Computed values

According to DFT (LDA), BeCu2SnSe4 (space group Ama2, No. 40) (remark: doubtful: it includes the strain energy of another functional's geometry) has an energy difference ΔE with respect to the I-4 ordered configuration of 69.63 meV per atom. According to hybrid DFT (HSE06), Ti3Al (space group Pm-3n, No. 223) has a bulk modulus K of 118 GPa. Experiment gives Ti3Al (P63/mmc) a bulk modulus of 113 GPa. According to OFR2, MnFe7 (space group Fm-3m) has a magnetic moment per atom of 2.76 Bohr magnetons per atom. According to DFT (LDA), ordered Ba0.5Sr0.5PbTe2 (space group P2/m, No. 10) has an atomic volume of 35.2 Å³ per atom. At the RPA@r2SCAN level, SrNiGe2 (space group Cmcm, No. 63) shows a formation enthalpy of -0.51 eV per atom. According to DFT-PBEsol, Mg3As2 (space group C2/m, No. 12) (remark: doubtful) has an effective mass of electrons of 0.09 m₀. At the DFT-PBEsol level, SrAg4Sb4 (space group I4/m) shows an electronic DOS in a window of about ±0.2 eV centered on the Fermi energy of 0.303 states/eV per atom, a C11 of 61.02 GPa, a C12 of 34.81 GPa, a C13 of 15.92 GPa, a C33 of 84.11 GPa and a C44 of 6.22 GPa. According to GW (G0W0 from PBE), HfGeO4 (space group P-4m2, No. 115) has a calculated direct band gap of 2.517 eV. At the r2SCAN+rVV10 level, C6H10S2 (space group P21/c, No. 14) ((001) in-plane biaxial strain of +1.5%, no out-of-plane cell relaxation) shows a hole effective mass (harmonic mean over directions) of 1.609 m₀. According to DFT (r2SCAN), Hf4CdC3 (space group P63/mmc) (on the lattice of Ti4CdC3) has an electronic DOS in a window of about ±0.4 eV centered on the Fermi energy of 0.220 states/eV per atom. At the hybrid DFT (HSE06) level, MgMn2SnO6 (space group R3, No. 146) shows a maximum atom-resolved spin moment of 4.420 μB. According to SevenNet-l3i5 (machine-learned potential), Mg3S2Te (space group P63mc, No. 186) has a formation enthalpy of -1.20 eV per atom.